Simulation summary

Formula  Symmetry  lab value  Functional  Remark  Cell volume per atom [Å³ per atom]
ZrSiO4  I41/amd  volume 10.91 Å³/atom (diffraction)  MACE-MPA-0+D3(BJ) (machine-learned potential)  -  11.2
chalcopyrite CuInSe2  -  volume 24.30 Å³/atom (293 K, diffraction)  r²SCAN  -  24.6
Ti4Ni5Ag3Al4  P-43m  -  SevenNet-0 (machine-learned potential)  -  14.3
ordered In0.6Al0.4P0.6Sb0.4  R3m  -  PET-OMat-S+D3(BJ) (machine-learned potential)  -  26.8
ordered KC2N2I0.5Br0.5  C2/m  -  PET-MAD-S 1.6 (machine-learned potential)  -  25.0
Sc3RhCo2Ge3  Amm2  -  PET-OMat-S (machine-learned potential)  -  15.8
Mg2V3O8  C2/m  -  PBEsol  -  10.2
Hg2SiTe4  I-42m  -  PET-MAD-S 1.6 (machine-learned potential)  -  34.8
Ta4VSi  Amm2  -  r²SCAN  -  16.5
SrMn2SiGe  Cmcm  -  SevenNet-l3i5 (machine-learned potential)  doubtful: it relaxed to a cell whose proportions differ from the given one's by over 8%  18.6
Cu2HgIn2S5  Cm  -  r2SCAN+rVV10  -  21.8
Nb2C  P-3m1  -  HSE06  -  13.9
MgAg2TiS4  I-4  -  PET-OMAD-S (machine-learned potential)  -  21.9
CaLa2As2  P4/mbm  -  PET-OMat-S (machine-learned potential)  -  28.0
NiMn  P2/m  NiMn (P4/mmm): volume 11.89 Å³/atom (diffraction)  r²SCAN  doubtful: it relaxed to a cell whose proportions differ from the given one's by over 8%  12.5
CoOsF6  R-3  -  r2SCAN+rVV10  -  12.1